DFT results

1. Sc2VCrC4 (Pmmn): GGA-PBE largest spin moment on one atom 0.000 μB
2. low quartz (SiO2), biaxially strained by +3.6% in the (0001) plane, cell otherwise fixed: r²SCAN+D4 energy relative to the unstrained cell 7.219 meV/atom, mean in-plane stress, positive in tension 2.759 GPa
3. SrCu2Ge2 (I4/mmm, No. 139): rSCAN calculated band gap 0.00 eV
4. SnSi5Ge6 (C2, No. 5): SevenNet-l3i5 (machine-learned potential) formation energy 0.03 eV per atom
5. pyrite-type CdSe2 (Pa-3, No. 205): PBE0@PBE calculated smallest direct gap 2.232 eV
6. ordered Sr0.5Ca0.5S (R-3m, No. 166): GGA-PBE lowest optical phonon at the zone centre (negative if imaginary) 123.7 cm⁻¹
7. MoNiSi2 (Pmn2_1, No. 31), in the unit cell of TiNiSi2: GGA-PBE mean distance to the nearest neighbour 2.433 Å, mean distance from the Mo site to its 11 nearest neighbours 2.719 Å
8. BaAl4 (I4/mmm, No. 139), biaxially strained by +4.5% in the (001) plane, cell otherwise fixed: GGA-PBE density of states within about 0.2 eV of the Fermi level 0.319 states/eV per atom, energy relative to the unstrained cell 31.10 meV/atom, mean in-plane stress, positive in tension 4.175 GPa
9. Pb2HfSnO6 (Pmm2, No. 25): HSE06@PBE calculated smallest direct gap 3.937 eV
10. YGa2Al3N6 (P3m1, No. 156), biaxially strained by +3% in the (11-20) plane: PW91 mean electron effective mass 0.21 electron masses
11. TiWCN (R3m, No. 160): GGA-PBE formation energy -0.68 eV per atom
12. ordered In0.75Al0.25P0.75As0.25 (P3m1, No. 156), +1.5% axial strain in the [0001] direction: GFN1-xTB (tight binding) energy relative to the unstrained cell 1.791 meV/atom, uniaxial stress, positive in tension 1.514 GPa
13. Mo2Se3Te (Imm2), +1.5% biaxial strain in the (010) plane: r²SCAN+D3(BJ) hole mass (harmonic mean over directions) 0.948 m_e, energy relative to the unstrained cell 5.704 meV/atom, mean in-plane stress, positive in tension 2.882 GPa
14. CoNiGeSi (Pmn2_1, No. 31), +1.2% axial strain in the [010] direction: SevenNet-0 (machine-learned potential) volume 12.6 Å³ per atom
15. ordered Sn0.2Ge0.4Si0.4 (Cm, No. 8), biaxially strained by -1% in the (100) plane: GGA-PBEsol energy relative to the unstrained cell 2.432 meV/atom, mean in-plane stress, positive in tension -1.584 GPa
16. Ti2InN (P63/mmc): DFT-LDA lattice constant a 3.028 Å, lattice constant c 13.74 Å, density 6.837 g/cm³, mean distance to the nearest neighbour 2.276 Å, shortest distance from N to its first shell of neighbours 2.060 Å, longest distance from N to its first shell of neighbours 2.060 Å [expt.: a = 3.074, c = 13.975 Å (powder XRD), density 6.54 g/cm³ (theoretical density from lattice parameters)]
17. GeZrO4 (R-3m, No. 166), in the unit cell of HfZrO4: r²SCAN calculated band gap 1.52 eV
18. ReSeTe (P6_3mc, No. 186): GGA-PBE (remark: doubtful: it includes the strain energy of another functional's geometry) formation energy 0.19 eV per atom
19. ordered Ge0.5Si0.5O2 (Cmmm, No. 65): PBE+U mean electron effective mass 0.33 electron masses
20. BeFeCo2 (P4/mmm, No. 123): GGA-PBEsol net magnetic moment 1.08 μB per atom
21. HfPdNi2Ge2 (P4mm, No. 99), strained +3.6% in shear between [100] and [001]: GGA-PBEsol mean distance to the nearest neighbour 2.447 Å, shortest distance from Pd to its first shell of neighbours 2.543 Å, longest distance from Pd to its first shell of neighbours 2.900 Å
22. Cs2SiBrI5 (I4mm, No. 107): r²SCAN formation energy -1.18 eV per atom
23. HfZr4O10 (I4/mmm), -1.5% biaxial strain in the (001) plane: GGA-PBEsol mean electron effective mass 0.71 electron masses
24. BaMnSb2 (I4/mmm), +2.4% biaxial strain in the (100) plane: GGA-PBEsol lattice constant c 24.57 Å, density 6.105 g/cm³, mean distance to the nearest neighbour 3.005 Å, shortest distance from Mn to its first shell of neighbours 2.689 Å, longest distance from Mn to its first shell of neighbours 2.712 Å, strain normal to the (100) plane -1.706 % [expt.: unstrained BaMnSb2 (I4/mmm): a = 4.53, c = 24.34 Å (diffraction)]